First-principles data

[PET-OMAD-S (machine-learned potential)] AgMgZn (space group Cmcm): highest zone-center phonon frequency of the computed cell = 375.9 cm⁻¹
[r2SCAN meta-GGA] NbRh (space group No. 123), (110) surface plane, 10.0 Å thin film: surface energy γ = 2.6 J m-2
[r2SCAN meta-GGA] AlAs3In2 (space group No. 119), (100) surface plane, 8.4 Å thin film: surface energy γ = 0.6 J m-2
[DFT (PBE)] Si4TiV (space group No. 38), (010) surface plane, 5.2 Å thin film: mean NN distance = 2.476 Å, vertical distance between the film's topmost and bottommost nuclei = 3.838 Å, smallest interatomic separation = 2.406 Å
[MACE-MPA-0+D3(BJ) (machine-learned potential)] Al3As2Sb (space group No. 156), point defect Sn_Sb, on 1 of 4 sublattice sites: substitution energy = 0.8 eV
[DFT (PBE)] NbAs2 (space group C2/m): V/N = 18 Å³ per atom; vs measured: volume 18.01 Å³/atom (295 K, diffraction)
[r²SCAN+D4] face-centered cubic Au, (311) surface plane, 11.1 Å thin film (remark: doubtful: it includes the strain energy of another functional's geometry): surface energy γ = 1.3 J m-2; vs measured: Au (fcc, Fm-3m): mean surface energy 1.4 J/m²
[DFT-LDA] MoSSe, nanosheet: theoretical VBM–CBM gap = 1.7 eV